tetragonal MoO₆Re (space group P4/mmm), (001) plane strained biaxially by +2% by DFT (LDA) => computed band gap 0.0 eV
trigonal Mo₄Se₄Te₆Ti (space group P3m1) by r2SCAN+rVV10 => computed band gap 0.0 eV
hexagonal ordered Sr₀.₅Ca₀.₅O (space group P6̄m2), +2% [11̄00] uniaxial strain by WC => computed band gap 3.0 eV
hexagonal Fe₂IP (space group P6̄m2) by SCAN => computed band gap 0.0 eV
ordered W₀.₅Mo₀.₅S₂, 2D slab, biaxial strain ε∥ = +0.75% by DFT-PBEsol => computed band gap 1.7 eV
trigonal AlAs₂Ga₂P (space group P3m1), -2.4% [0001] uniaxial strain by GW (G0W0 from LDA) => computed band gap 1.1 eV
paraelectric LiNbO3 (space group R-3c), at 16 GPa by DFT-PBE => computed band gap 2.8 eV; vs experiment: LiNbO3 (R3c): optical gap = 3.95 eV (taking the gap as indirect, at an unstated temperature, by optical absorption, on a near-stoichiometric single crystal)
Co3NiSi8 (space group Cmmm), -1.6% biaxial strain in the (001) plane by DFT-PBEsol => computed band gap 0.0 eV
trigonal AlAsIn₂Sb₂ (space group P3m1), (0001) plane strained biaxially by +1.6% by DFT-PBEsol => computed band gap 0.0 eV
tetragonal In₃La (space group P4/mmm), at the lattice parameters of Li₃La by PBE+D3(BJ) => computed band gap 0.0 eV; vs experiment: unstrained In3La (AuCu3 type, Pm-3m): band gap = 0 eV (a metal, no gap)
CuAu-ordered GaAlN2 (space group P-4m2) by GW (G0W0 from PBE) => computed band gap 4.3 eV
cubic ordered Sn₀.₅Si₀.₅O₂ (space group F4̄3m) by HSE06@PBE => computed band gap 4.9 eV